Calculations on Mg4Ag5Bi (space group P4/mmm) with HLE17 yield a near-Fermi-level density of states (DOS, window half-width ≈ 0.2 eV) of 0.336 states/eV per atom.
With HISS, we obtain for the K<sub>2</sub>AgCoH<sub>6</sub>(11-20) surface (space group P-3m1, No. 164) (8.4 Å film) a calculated band-gap energy of 3.39 eV.
With HSE06, we obtain for a strontium substitutional on calcium in CaMg<sub>2</sub>Au<sub>2</sub> (space group I4/mmm, No. 139) (1 in 5) a substitution energy E<sub>sub</sub> of -0.04 eV.
With GFN1-xTB (tight binding), we obtain for zincblende BP (space group F-43m, No. 216) a mean atomic volume of 12.0 Å3/atom. As measured, BP (F-43m) has a volume of 11.77 Å³/atom (diffraction).
Calculations on the Hf<sub>5</sub>ZrRu<sub>6</sub>(010) surface (space group Cmmm, No. 65) (13.6 Å film) with r²SCAN yield a surface energy σ of 2.54 J m-2.
Calculations on a neutral aluminum vacancy defect (site 3 of 3) in ordered CuGa<sub>0.5</sub>Al<sub>1.5</sub> (space group P-4m2, No. 115) (48-atom cell) with HSE06 yield a near-Fermi-level density of states (DOS, window half-width ≈ 0.4 eV) of 0.289 states/eV per atom.
Calculations on YIrBi (space group P31m, No. 157) with r²SCAN yield a cell length a of 7.613 Å and a lattice parameter c of 4.016 Å.
With r²SCAN, we obtain for the Cs<sub>2</sub>SrZn<sub>2</sub>Se<sub>4</sub>(010) surface (space group C2/m, No. 12) (6.3 Å film) a calculated band-gap energy of 1.12 eV.